With BEEF-vdW, we obtain for a neutral native Re interstitial in RePbF6 (space group #148) (32-atom cell) a net spin moment of the cell of 9 μB and a largest spin moment on one atom of 2.441 μB.
Calculations on 4H-Ag (space group P63/mmc) with r2SCAN yield a lattice constant a of 2.902 Å and a lattice constant c of 9.499 Å. In the lab, it shows a = 2.886, c = 10 Å (diffraction).